Computed values

Measurements on Cu2Ge2U (I4/mmm) find a saturation moment per atom of 0.348 μB (single crystal, 2 K, SQUID magnetometry). GGA-PBE gives Cu$_{2}$Ge$_{2}$U (space group I4/mmm, #139) a net spin moment of 0.5 μ_B/atom.